PbInNH2 (space group P-6m2) by WC → theoretical band gap 0.0 eV
Ti2HfCN2 (space group Immm), at p = 4 GPa by vdW-DF-C09 → theoretical band gap 0.0 eV
GeBi4Te7 (space group P-3m1) by r2SCAN+rVV10 → theoretical band gap 0.8 eV [lab value: band gap 0.21 eV (powder, temperature dependence of resistivity in the intrinsic region)]
Ba2ScTaO6 (space group P4/mmm), ε_biax = +0.5% in the (110) plane by DFT (PBE) → theoretical band gap 1.1 eV [lab value: unstrained Ba2ScTaO6 (Fm-3m): band gap 4.66 eV (powder, diffuse reflectance)]
HfSi2O6 (space group C222), at p = 2 GPa by DFT-LDA → theoretical band gap 4.8 eV
InGa3P2As2 (space group Pmm2), +1% biaxial (001) strain at constant perpendicular cell length by PBE0@PBE → theoretical band gap 2.0 eV
WSeTe (space group P-6m2) by HSE06@PBE → theoretical band gap 1.1 eV
MgLaScO4 (space group I4mm) by DFT-LDA → theoretical band gap 2.7 eV
Ga8P3As2Sb3 (space group Pm), ε_biax = +2.4% in the (100) plane by DFT (PBEsol) → theoretical band gap 0.0 eV
Ca2CdGeO5 (space group Pmm2) by DFT (PBE) → theoretical band gap 1.8 eV
ZrCl4 (space group P2/c), +2.4% uniaxial strain along [100] by PBE+D3(BJ) → theoretical band gap 3.6 eV
CdGa2As2 (space group Cmmm) by r2SCAN+D3(BJ) → theoretical band gap 0.0 eV
Na4SnS4 (space group P-421c), -2% uniaxial strain along [110] by DFT (PBE) → theoretical band gap 2.1 eV [lab value: unstrained Na4SnS4 (tetragonal, second modification): band gap 3.25 eV]
LiCrPBr (space group P3m1) by rSCAN → theoretical band gap 0.5 eV
ordered NbW0.5Mo0.5 (space group Cmm2) by DFT (PBE) → theoretical band gap 0.0 eV
TaNbAl6 (space group P-6m2) by optB88-vdW → theoretical band gap 0.0 eV